First-principles data

formula	symmetry	case	method	remark	result	experiment
α-N4Si3	-	-	r2SCAN+D4	-	calculated direct band gap 5.413 eV	optical gap = 5.6 eV (powder, diffuse reflectance edge)
ordered InP0.5As0.5	No. 156	-	PBEsol	-	cell length a 4.221 Å; length of lattice vector c 6.938 Å; mass density 5.204 g cm⁻³; average nearest-neighbor distance 2.572 Å	-
epsilon-FeSi	-	biaxial ε_∥ = +2%, (111) plane	PBE0	-	calculated E_gap 2.26 eV	unstrained FeSi (P213): band gap = 0.04 eV (approximate, correlated semiconductor, low-temperature gap)
HfZrS2Se2	Cm	-	GW (G₀W₀@PBE)	-	calculated E_gap 1.15 eV	-
ordered SnS0.5Se1.5	No. 156	-	PBE+D3(BJ)	-	mass density 5.679 g cm⁻³; average nearest-neighbor distance 2.683 Å; cell length a 3.792 Å; length of lattice vector c 11.89 Å; mean distance d_avg of the 6 nearest atoms from the Sn site 2.690 Å	-
ordered GaTe0.25Se0.75	No. 156	under uniaxial strain of -0.75% in the [1-100] direction	PBE+D3(BJ)	-	cell length a 3.840 Å; length of lattice vector c 16.07 Å; mass density 5.182 g cm⁻³; average nearest-neighbor distance 2.489 Å; smallest first-neighbour distance of selenium 2.498 Å; d_max from Se to its first coordination shell 2.506 Å	-
Li2MgSiGe2	R3m	-	PET-OMat-S (machine-learned potential)	-	elastic modulus C44 24.25 GPa	-
ordered HfS0.75Te0.75Se0.5	-	freestanding sheet, biaxially strained in plane by +2%	PBE	-	work function 4.91 eV	-
KMnH3	Pm-3m	-	PET-OMat-S (machine-learned potential)	-	bulk modulus B 34 GPa	-
HfZrTi2Si8	Amm2	+2% biaxial strain in the (001) plane	PET-OMat-S (machine-learned potential)	-	strain energy per atom 10.39 meV/atom; mean in-plane stress σ_∥ (positive = tensile) 5.232 GPa	-
B27 CuY	-	-	PET-OMat-S (machine-learned potential)	-	volume per atom 21.5 Å³/atom	-
Cs2F6Pb	No. 225	-	revTPSS	-	calculated E_gap 4.20 eV	-
fcc Ti	-	-	revPBE	-	average DOS within approximately ±0.2 eV of the Fermi level 1.765 states/eV per atom; ⟨v_F⟩ 3.258 10⁵ m/s; shear modulus (VRH average) 37.23 GPa; Young's modulus E in the Hill approximation 99.87 GPa; elastic modulus C11 129.9 GPa; elastic modulus C12 92.40 GPa	Ti (P63/mmc): Young's modulus = 103 GPa (298 K, wire); Ti (α (hcp), P63/mmc): shear modulus = 42 GPa (polycrystal, 298 K)
AlN4Sc2Y	No. 8	-	PET-OMat-S (machine-learned potential)	-	bulk modulus B 167 GPa	-
C2Mo3N2Nb	No. 6	biaxial ε_∥ = -0.8%, (010) plane	r²SCAN	-	d_max from Nb to its first coordination shell 2.228 Å; strain perpendicular to the (010) plane 0.541 %	-
IrWO5	Amm2	+2% uniaxial strain along [010]	r²SCAN	-	volume per atom 13.2 Å³/atom	-
Mn3SiZr2	No. 40	-	PBE	-	heat of formation -0.44 eV per atom	-
Sr2Pb2ZrSnTi2O12	I4mm	-	PBEsol	doubtful	direction-averaged hole mass m_h (harmonic mean) 1.530 m_e	-
Ba2HfMnO6	No. 123	-	SevenNet-l3i5 (machine-learned potential)	not the ground state	lowest ω_opt(Γ) (< 0 if imaginary) -166.7 cm⁻¹	-
CoGe4NiPt2	No. 6	[100] axis strained by +1.6%, remaining dimensions unchanged	r²SCAN	-	average DOS within approximately ±0.2 eV of the Fermi level 0.353 states/eV per atom; strain energy per atom 2.872 meV/atom; axial stress under uniaxial loading (tensile positive) 3.945 GPa	-
GeN4Si2	No. 6	under uniaxial strain of +1% in the [010] direction	PET-OMAD-S (machine-learned potential)	-	volume per atom 11.2 Å³/atom	-
GaO3Sc	No. 155	with the lattice vectors of ScAlO3	HSE06	-	calculated E_gap 5.95 eV	-
O3SrTi	No. 160	biaxial ε_∥ = +2.25%, (11-20) plane	GW (G₀W₀@PBE)	doubtful: the cells may differ in a second way, such as a distortion that only some of them made, so their differences needn't come from the stated change	calculated direct band gap 4.486 eV	unstrained O3SrTi (Pm-3m): smallest direct gap = 3.74 eV (photoelectrolysis quantum efficiency)
Co2TaTi	No. 123	-	PBE	-	average DOS within approximately ±0.4 eV of the Fermi level 0.861 states/eV per atom; largest local magnetic moment (spin contribution) 0.975 μB	-
CSn2Te2	No. 139	-	PET-OMat-S (machine-learned potential)	doubtful: it includes the strain energy of another functional's geometry	heat of formation 0.61 eV per atom	-
W7Mo	C2/m	-1.2% biaxial strain in the (001) plane	AM05	-	average DOS within approximately ±0.2 eV of the Fermi level 0.482 states/eV per atom	-
O2SnZn	No. 99	under 4.5 GPa	LDA	-	average electron effective mass 0.39 m_e	-
ZrSi	P63/mmc	+1.6% biaxial strain in the (0001) plane	LDA	-	volume per atom 20.0 Å³/atom	unstrained ZrSi (Cmcm): volume = 17.49 Å³/atom (diffraction)
LiAsSe2	Cc	-	r²SCAN	doubtful	average electron effective mass 0.27 m_e	-
Br2IRbSr	No. 123	-	PBE	doubtful	volume per atom 46.5 Å³/atom	-
AuCoSe4	No. 14	-	LDA	-	average DOS within approximately ±0.4 eV of the Fermi level 0.547 states/eV per atom	-
CsCl-type AgZn	-	biaxial ε_∥ = -0.75%, (001) plane	r²SCAN	-	volume per atom 15.5 Å³/atom	unstrained AgZn (Pm-3m): volume = 15.72 Å³/atom (diffraction)